First-principles data

crystal & space group & lab value & functional & calculated band-gap energy [eV] \\
\hline
GaTlF4 & C2/c, monoclinic & - & HSE06 & 5.6 \\
NbKO3 & R3, rhombohedral & - & r2SCAN & 3.8 \\
AgSn4Te4I & P3m1 & - & r2SCAN+rVV10 & 0.6 \\
Sn2PdYb & Cmcm, orthorhombic & - & r2SCAN & 0.0 \\
Pd2BaGe2 & I4/mmm, tetragonal & - & PBE & 0.0 \\
ZrNI & Ama2, orthorhombic & - & HSE06 & 2.3 \\
PdRb2O2 & I4/mmm, tetragonal & - & HSE06 & 1.8 \\
BaS2H2 & P2_1/m, monoclinic & - & HSE06 & 4.5 \\
WTeO6 & R-3, rhombohedral & - & HSE06 & 3.4 \\
TaSn2ScO6 & R3m, rhombohedral & - & r2SCAN & 3.1 \\
pyrochlore Sc2Si2O7 & - & - & r2SCAN & 4.3 \\
Si5H4 & Imm2, orthorhombic & - & HSE06 & 2.5 \\
NbOBr3 & Imm2, orthorhombic & - & r2SCAN+D4 & 2.1 \\
wolframite-type MgWO4 & P2/c & band gap = 4.06 eV (wolframite, monoclinic) & HSE06 & 4.9 \\
KC2N3 & C2/m, monoclinic & - & HSE06+D3 & 3.9 \\
WAg2Se4 & I-42m, tetragonal & - & rev-vdW-DF2 & 1.0 \\